Computed values

FeCo2Pd (No. 99)
functional: GGA-PBEsol
total magnetic moment per atom: 1.6 μ_B/atom

Fe3CoNi2 (No. 156)
functional: WC
total magnetic moment per atom: 1.4 μ_B/atom

CrTiCN (No. 8), [001], [010] shear strain component = +3.6%
functional: r²SCAN
total magnetic moment per atom: 0.0 μ_B/atom

shandite Co3Sn2S2, -0.5% equibiaxial strain in (0001)
functional: HSE
total magnetic moment per atom: 0.1 μ_B/atom
observed: unstrained Co3Sn2S2 (R-3m): saturation moment per atom 0.1412 μB (single crystal, 50 K, saturation magnetisation from M-H loop)